Simulation summary

According to HSE06 hybrid DFT, CaZnSi3 (I4mm, tetragonal) has a formation enthalpy of -0.08 eV per atom.
According to r2SCAN meta-GGA, Ta3MoRu4Au4 (Imm2, orthorhombic) has an atomic volume of 16.2 Å³ per atom.
According to DFT (PBEsol), Ni2CuIn (I-4m2, tetragonal) has an orientationally averaged ρλ figure of merit of 8.607 10⁻¹⁶ Ω m², a product of resistivity and electron mean free path in the ab plane of 10.11 10⁻¹⁶ Ω m², an out-of-plane (c-axis) ρλ product of 6.632 10⁻¹⁶ Ω m², a polycrystalline Poisson's ratio ν (Hill average) of 0.361, a speed of sound (longitudinal, polycrystalline) of 4.908 km/s and a transverse sound velocity vt of the polycrystalline aggregate of 2.288 km/s.
At the DFT (PBEsol) level, Ti2Sn (P6_3/mmc, hexagonal) (remark: without LO-TO splitting) shows a highest phonon wavenumber at q = 0 (without LO–TO splitting) of 287 cm^-1.
Experimentally, LiO (P63/mmc) has a density of 2.26 g/cm³. At the DFT (PBEsol) level, lithium peroxide (P4_2/mmc, tetragonal) shows a theoretical density of 1.838 g/cm³, a nearest-neighbor distance averaged over all atoms of 1.894 Å, a unit cell dimension a of 3.319 Å, a unit-cell edge length c of 3.761 Å and an average distance from the Li site to its 4 nearest neighbors of 1.908 Å.
At the SCAN+rVV10 level, barium hexafluorostannate (Fm-3m, cubic) shows a formation enthalpy of -3.29 eV per atom.
At the r2SCAN+SOC level, Zr3Nb2MoN6 (P3m1, trigonal) shows a D(E) averaged from about 0.4 eV below to about 0.4 eV above EF of 0.386 states/eV per atom.
When CuBS2 (I-42d) is measured, the band gap is 3.61 eV (powder, UV-Vis diffuse reflectance). According to GW (G0W0 from HSE06), CuBS2 (I-42d, tetragonal) has a calculated band gap of 2.80 eV.
According to r2SCAN meta-GGA, WPtAg (P4/nmm, tetragonal) (+1.2% biaxial strain in the (001) plane) has a lattice strain Δd/d0 of the (001) planes of -1.171 %.
According to r2SCAN meta-GGA, Sr2BN2Cl (R-3m) (remark: doubtful: two programs disagree under PBEsol) has an isotropic average of the lattice thermal conductivity tensor at 300 K of 5.482 W/mK, a κph(300 K) perpendicular to the c axis of 6.590 W/mK, a lattice thermal conductivity parallel to c (300 K) of 3.267 W/mK and an average lattice thermal conductivity of the isotopically pure crystal at 300 K of 5.579 W/mK.
At the DFT (PBEsol) level, Fe2NiSn (F-43m, cubic) shows a lowest zone-center optical phonon frequency (negative if imaginary) of 181.9 cm^-1.
At the r2SCAN meta-GGA level, Li2CdSnBr6 (R3, rhombohedral) shows a harmonic average of the effective mass of holes over crystal directions of 2.038 m_0, a polycrystalline shear modulus in the Voigt-Reuss-Hill approximation of 9.91 GPa, a Young's modulus (Voigt–Reuss–Hill average) of 26.33 GPa, a C11 of 39.73 GPa and a C12 of 20.06 GPa.
According to HSE06 hybrid DFT, YPt3Ge (P4mm, tetragonal) has a C33 of 211.2 GPa, a C44 of 42.59 GPa, a polycrystalline Poisson's ratio ν (Hill average) of 0.315, a speed of sound (longitudinal, polycrystalline) of 3.993 km/s, a transverse sound velocity vt of the polycrystalline aggregate of 2.077 km/s and a Debye temperature ΘD from the average sound velocity of 261.4 K.
According to DFT (PBEsol), MoInZn2 (P4/mmm, tetragonal) (remark: doubtful) has an avg. Fermi velocity vF of 5.833 10⁵ m/s.
According to OFR2, TaAgCu2 (P4/mmm, tetragonal) has a D(E) averaged from about 0.2 eV below to about 0.2 eV above EF of 0.642 states/eV per atom and an avg. Fermi velocity vF of 4.923 10⁵ m/s.
According to PBEsol+DMFT, Tl2Na2TiTe4 (C222) has a largest persistent d-electron local moment in the paramagnet of 0.000 Bohr magnetons and a maximum instantaneous local moment of a d shell of 1.540 Bohr magnetons.